Calculated properties

ReIrSi2 [P21] was studied in r²SCAN+rVV10, where its shear modulus μ equals 84 GPa and its Young's modulus E equals 224 GPa.
Rb2TlAuS2 [Cc] was studied in r²SCAN+rVV10, where its formation energy per atom equals -0.83 eV/atom.
Within r2SCAN, Cr5Mn2Fe [P4/mmm] is found to have a shear modulus μ of 99.7 GPa and a Young's modulus E of 229 GPa.
Within r²SCAN+rVV10, KRuO3 [R-3] is found to have a ρ of 4.37 g/cm^3 and an E_coh of 4.60 eV/atom.
BaMoF5 [C2/c] was studied in PBEsol, where its ρ equals 4.11 g/cm^3.
CaMn4O8 [P-1] was studied in r²SCAN+U, where its formation energy per atom equals -2.15 eV/atom.
In the lab, CdAl2Se4 (I-4) shows a band gap of 3.08 eV (13 K, optical energy gap). Within GW (G0W0@r²SCAN), defect chalcopyrite CdAl2Se4 [I-4] is found to have a calculated energy gap of 3.71 eV.
Within r2SCAN, DyO(OH) [P-421m] is found to have a formation energy per atom of -2.89 eV/atom.
AgMg2InTe4 [I-4] was studied in DD-r²SCANH with spin-orbit coupling, where its calculated energy gap equals 2.14 eV.
K2Ba2W3O12 [P1] was studied in PBEsol, where its formation energy per atom equals -2.48 eV/atom.
Within r²SCAN+U, Mn4O7 [P-1] is found to have a maximum local magnetic moment of 3.27 μB, a μ_0M_s of 1.48 T and a FM stabilisation energy against the most favourable competing order of 11.7 meV per magnetic atom.
Within HSE06, RbPO3 [Cmcm] is found to have a calculated minimum direct band gap of 6.36 eV.
Within r²SCAN+rVV10, Rb23Pb8Sc15O30 [P-1] is found to have a magnetic moment of 0.00 μ_B/atom.
Within r2SCAN, KCaRhH6 [F-43m] is found to have a magnetic moment of 0.00 μ_B/atom.
Within r²SCAN+U, Cr2SbO6 [P21] is found to have a maximum local magnetic moment of 2.17 μB, a μ_0M_s of 0.63 T, an absolute spin polarisation at the Fermi level of 100 % and a FM stabilisation energy against the most favourable competing order of 4 meV per magnetic atom.
ScTiRh2Ge2 [Pnma] was studied in r2SCAN, where its formation energy per atom equals -0.91 eV/atom.